Computed values

[r2SCAN meta-GGA] LaZr7Si8 (Cm): V/N = 18.6 Å³/atom
[DFT (PBEsol)] ZnSbP (P3m1): V/N = 19.5 Å³/atom
[HSE06 hybrid DFT] TaAu (Cmme): density of states within about 0.2 eV of the Fermi energy = 0.530 states/eV per atom, average Fermi velocity = 6.518 10⁵ m/s
[HSE06 hybrid DFT] ZrIrCo4 (F-43m), +1.5% uniaxial strain along [001], other dimensions held: net magnetic moment μ = 1.42 μ_B/atom
[r2SCAN meta-GGA] FeAl (Pm-3m), +1.5% shear strain between [001] and [110]: net magnetic moment μ = 0.40 μ_B/atom
[HSE06 hybrid DFT] HfSiSe (hafnium silicon selenide) (P4/nmm): calculated bandgap energy = 0.00 eV
[BLYP] Ni9AuSn2 (P4/mmm) (remark: doubtful: it includes the strain energy of another functional's geometry): formation energy per atom = 0.09 eV/atom
[DFT-LDA] RbH2I (Pmmn): electron band mass = 0.49 mₑ
[optB88-vdW] W2Nb3Ni (Pmmm): density of states within about 0.2 eV of the Fermi energy = 0.872 states/eV per atom
[r2SCAN meta-GGA] Sr3MoO6 (C2/m), -1.5% uniaxial strain along [010]: V/N = 14.8 Å³/atom
[DFT (PBEsol)] Mg6Cd2Zn4Te3Se9 (Pm), on the lattice of Mg6Cd2Zn4Te3S9: average distance from each atom to its closest neighbor = 2.490 angstrom, Se-site bond length averaged over the 4 nearest neighbours = 2.507 angstrom
[DFT (PBEsol)] NpTeO5, sheet: formation energy per atom = -1.94 eV/atom
[vdW-DF2] A15 Nb3Ir, -1.2% biaxial strain in the (111) plane: density of states within about 0.2 eV of the Fermi energy = 0.736 states/eV per atom
[EAM (force field)] W3MoCu2Al10 (P4/mmm), +0.5% biaxial strain in the (001) plane: V/N = 16.2 Å³/atom
[r²SCAN+rVV10] Be2Si2P3As (Fmm2), P1 order with 67% unlike pairs (remark: doubtful: it includes the strain energy of another functional's geometry): energy relative to the C2 ordering = 7.898 meV atom⁻¹
[r2SCAN meta-GGA] SrNiSb2O6 (R3): formation energy per atom = -1.78 eV/atom
[HSE06 hybrid DFT] BaYAgSe3 (Cmcm), -1% biaxial strain in the (001) plane: calculated bandgap energy = 2.11 eV
[TM] Zr2Cr2CN3 (Imm2), spins alternating (001) planes: net magnetic moment μ = 0.00 μ_B/atom
[WC] ScBiO4 (Cmmm): median photon energy of the optical transitions = 6.045 eV
[SevenNet-0 (machine-learned potential)] KSbSe2 (P4/mbm): V/N = 31.1 Å³/atom [experiment: KSbSe2 (P-1): volume 30.48 Å³/atom (diffraction)]
[MACE-MPA-0 (machine-learned potential)] Al6Ge5 (R-3c): V/N = 20.7 Å³/atom
[DFT (PBEsol)] Mn2N (dimanganese nitride) (P63/mmc): stiffness matrix element C33 = 731.1 GPa, stiffness matrix element C44 = 178.9 GPa, polycrystalline Poisson's ratio ν (Hill average) = 0.256, isotropic aggregate V_P = 8.808 km/s, speed of sound (shear waves, polycrystal) = 5.046 km/s, θ_D from the mean sound velocity = 818.6 K
[DSH] K2NiF4-type Ca2SiO4 (I4/mmm), at 16 GPa: calculated bandgap energy = 7.76 eV
[MACE-MPA-0 (machine-learned potential)] IrSn (Pm-3m): formation energy per atom = 0.12 eV/atom